Crystal; Space group; Case; Functional; Computed energy gap [eV]; measured
TiZrCrRu; No. 99; -; LAK; 0.00; -
Cu₂InBS₄; No. 82; -; HSE; 2.46; -
HgCd₂S₂Te; No. 156; -; WC; 0.00; -
ordered Zr₀.₅Ti₀.₅SeTe; No. 156; under uniaxial strain of +1% in the [112̄0] direction; HSE06+D3(BJ); 0.00; -
Al₄NP₂As; No. 115; -; vdW-DF3-opt1; 0.96; -
Cu2ZnSnS4; P-42c; -; DD-RSH-CAM; 1.68; -
monoclinic Cu₂SiS₃; -; +1.5% biaxial strain parallel to (001); B3LYP; 2.79; unstrained Cu2SiS3 (Cc): band gap 2.56 eV (powder)
Cd₂HgTe₃; No. 156; -; HSE; 0.84; -